Calculated properties

According to revPBE, zinc-blende AsGa [F-43m, No. 216] (-1.5% uniaxial strain along [111]) has a lowest optical phonon at the zone centre (negative if imaginary) of 253.2 cm⁻¹.
According to DFT (PBEsol), face-centered cubic Zn has a calculated band gap of 0.00 eV. When Zn (P63/mmc) is measured, the band gap is 0 eV (a metal, no gap).
At the DFT (PBEsol) level, ilmenite-type LiNbO3 (at 4 GPa) shows a lattice constant a of 5.146 Å, a lattice constant c of 13.82 Å, a density of 4.647 g/cm³, a mean distance to the nearest neighbour of 1.922 Å, a shortest distance from O to its first shell of neighbours of 1.882 Å and a longest distance from O to its first shell of neighbours of 2.191 Å. In experiments on LiNbO3 (R-3) at ambient pressure, a = 5.212, c = 14.356 Å (powder, Powder X-ray Rietveld refinement). In experiments on LiNbO3 (ilmenite, R3c) at ambient pressure, the density is 4.628 g/cm³ (single crystal).
According to DFT (PBE), Mn5Si3-type Mo5Si3 (-2% uniaxial strain along [0001]) has a volume of 14.5 Å³/atom. In experiments on unstrained Mo5Si3 (I4/mcm), the volume is 14.17 Å³/atom (diffraction).
According to DFT (PBE), AlInSb2 [R3m, No. 160] (-2% uniaxial strain along [0001]) has a mean transverse strain of 0.451 %.
At the DFT (r2SCAN) level, rutile-type Br2Ca (at 3 GPa) shows a calculated smallest direct gap of 4.970 eV.
According to PET-OMat-S (machine-learned potential), Ge4SiTi3 [P-43m, No. 215] has a volume of 24.5 Å³/atom.
According to RPBE, GaIn2O6Sc [R3, No. 146] (+3% biaxial strain in the (10-10) plane) has a calculated smallest direct gap of 2.390 eV.